DFT results

| Formula | Space group | System | Functional | Remark | Result | measured |
|---|---|---|---|---|---|---|
| NbVO5 | Cm | -3.6% (001) biaxial strain | PET-MAD-S 1.6 (machine-learned potential) | - | energy relative to the unstrained cell 28.26 meV/atom; mean in-plane stress, positive in tension -8.689 GPa | - |
| Ba2ZrTiO6 | P4mm | -2% biaxial strain in the (001) plane | GGA-PBE | - | energy relative to the unstrained cell 11.25 meV/atom; mean in-plane stress, positive in tension -6.187 GPa | - |
| VSnS3Se | P2_1/m | +1.5% [001] uniaxial strain | PBE+D3(BJ) | - | magnetic moment 0.1 μB per atom | - |
| Sn3SiC4 | P-43m | -0.5% biaxial strain in the (001) plane | GGA-PBEsol | - | density 6.297 g/cm³; mean distance to the nearest neighbour 2.014 Å; shortest distance from C to its first shell of neighbours 1.924 Å; longest distance from C to its first shell of neighbours 2.165 Å; strain normal to the (001) plane 0.443 % | - |
| MnFe2Ni9 | P-3m1 | - | GGA-PBEsol | - | magnetic moment 1.2 μB per atom | - |
| In2AlGaO6 | Cm | -0.8% biaxial strain in the (001) plane | PET-OMAD-S (machine-learned potential) | - | volume 11 Å³ per atom | - |
| trigonal Se | P3221 | - | PBE+D3(BJ) | - | volume 24 Å³ per atom | volume = 27.10 Å³/atom (diffraction) |
| CsCl-type AgLa | Pm-3m | -1% (001) biaxial strain | PET-MAD-S 1.6 (machine-learned potential) | - | volume 27 Å³ per atom | unstrained AgLa (Pm-3m): volume = 26.58 Å³/atom (diffraction) |
| C15 SrPd2 | - | - | GGA-PBEsol | - | density 8.474 g/cm³; mean distance to the nearest neighbour 2.909 Å; lattice constant a 7.781 Å; mean distance from the Sr site to its 16 nearest neighbours 3.262 Å | density = 8.474 g/cm³ (Cu2Mg type (C15)), a = 7.826 Å (diffraction) |
| ordered GaTe0.25Se0.5S0.25 | P3m1 | - | DFT-LDA | doubtful: it includes the strain energy of another functional's geometry | formation energy -0.5 eV per atom | - |
| ordered In0.5GaAl0.5O3 | R3 | -1.5% (0001) biaxial strain | DFT-LDA | doubtful | hole mass (harmonic mean over directions) 2.334 m_e | - |
| Y2Sc3Al2N7 | Imm2 | - | PET-MAD-S 1.6+D3(BJ) (machine-learned potential) | - | formation energy -1.9 eV per atom | - |